DFT results

According to r²SCAN+rVV10, NaAl(CO3)2 [C2/c] has an atomic volume of 9.7 Å³/atom.
According to r²SCAN+U, Co5Ca3O10 [#8] has a D_calc of 4.94 g/cc and a formation energy with respect to competing phases of 97 meV atom⁻¹.
According to rev-vdW-DF2, K2LiGaAs2 [Ibam] has an atomic volume of 25.0 Å³/atom. Experiment gives K2LiGaAs2 (Cmce) a volume of 24.63 Å³/atom (diffraction).
At the PBEsol level, barium nickel tantalate (Ba3NiTa2O9) [#164] shows a bandwidth W of the frontier d manifold of 0.32 eV, a maximum hopping amplitude t_max of the frontier d bands of 0.037 eV and a spread in frontier d-orbital energies εd of 0.00 eV.